Calculated properties

We ran r²SCAN on Nb<sub>2</sub>AgLaO<sub>7</sub> (I-4m2, no. 119) and found that its volume per atom is 14.7 Å3/atom. When Nb2AgLaO7 (I41/acd) is measured, the volume is 14.63 Å³/atom (diffraction).

When Ir<sub>3</sub>Ca<sub>5</sub>O<sub>12</sub> (P-62m, no. 189) is calculated with r²SCAN, the volume per atom is 12.2 Å3/atom.

We ran HSE on Mo<sub>2</sub>CaO<sub>4</sub> (I-4m2, no. 119) and found that its volume per atom is 12.0 Å3/atom.

We ran r²SCAN on Li4MgGe (P6/mmm) and found that its volume per atom is 16.4 Å3/atom.